[MS2] PbCl2-type stannous chloride: lattice constant a = 7.772 Å, length of lattice vector b = 4.406 Å, lattice parameter c = 9.385 Å; vs expt.: a = 7.793, b = 4.43, c = 9.207 Å (diffraction, on the paper's own axes)
[r2SCAN0] cesium bismuth telluride (C2/m, No. 12): lattice constant a = 52.337 Å, length of lattice vector b = 4.393 Å, lattice parameter c = 14.713 Å, angle β between lattice vectors a and c = 100.34 degrees; vs expt.: a = 51.92, b = 4.402, c = 14.512 Å (single crystal, 293 K, single-crystal X-ray diffraction, on the paper's own axes)
[GGA-PBE] Sr(N3)2 (Fddd): lattice constant a = 6.173 Å, length of lattice vector b = 11.639 Å, lattice parameter c = 12.135 Å; vs expt.: a = 6.12, b = 11.546, c = 11.826 Å (single crystal, single-crystal X-ray diffraction, on the paper's own axes)
[LAK] BaSn5 (P6/mmm, No. 191): lattice constant a = 5.507 Å, lattice parameter c = 7.411 Å; vs expt.: a = 5.368, c = 7.097 Å (hexagonal, AlB2-derived variant, 300 K, powder x-ray diffraction with Si internal standard)